zirconium cobalt boride (ZrCo3B2) (No. 166), Ta atom occupying a Zr lattice site (site 1 of 2), 1 in 6 by DFT-r2SCAN => lattice constant a 8.339 Å, lattice constant c 8.924 Å, mean distance from the doped site to its 20 nearest neighbours 2.884 Å, change in volume per atom -0.908 %
Ru-Cu compound Ru3Cu8 (No. 12), Mn atom occupying a Ru lattice site (next to 11 Cu and 1 Ru), 1 in 9 by DFT-r2SCAN => lattice constant a 8.107 Å, lattice constant b 3.696 Å, lattice constant c 9.395 Å, mean distance from the doped site to its 12 nearest neighbours 2.589 Å, change in volume per atom 0.456 %
scandium zirconium nitride (ScZrN2) (No. 123), W atom occupying a Sc lattice site, 25% W by DFT-r2SCAN => lattice constant a 3.192 Å, lattice constant c 4.502 Å, mean distance from the doped site to its 6 nearest neighbours 2.259 Å, change in volume per atom -1.910 %
BaFeTeO6 (P312) by DFT-r2SCAN => lattice constant a 5.169 Å, lattice constant c 5.780 Å, density 5.175 g/cm³, mean distance to the nearest neighbour 2.017 Å, shortest distance between two atoms 1.930 Å
Ru-Co-Rh compound RuCoRh (No. 25) by DFT-PBEsol => lattice constant a 2.627 Å, lattice constant b 3.675 Å, lattice constant c 7.754 Å, density 11.66 g/cm³, mean distance to the nearest neighbour 2.491 Å, mean distance from Rh to its 12 nearest neighbours 2.631 Å
tau-MnAl, Sb atom occupying a Mn lattice site, 1 in 16 by DFT-r2SCAN => lattice constant a 2.723 Å, lattice constant c 3.766 Å, mean distance from the doped site to its 12 nearest neighbours 2.784 Å, change in volume per atom 4.160 %
Y-Mn-Au compound Y3MnAu5 (No. 148) by DFT-PBEsol => lattice constant a 8.405 Å, lattice constant c 17.97 Å; vs experiment: a = 8.49, c = 18.144 Å (293 K, diffraction)
CaMgTi2O6 (R3), Cu substituting for Mg, 1 in 4 by DFT-r2SCAN => lattice constant a 5.178 Å, lattice constant c 14.29 Å, mean distance from the doped site to its 6 nearest neighbours 2.113 Å, change in volume per atom -0.094 %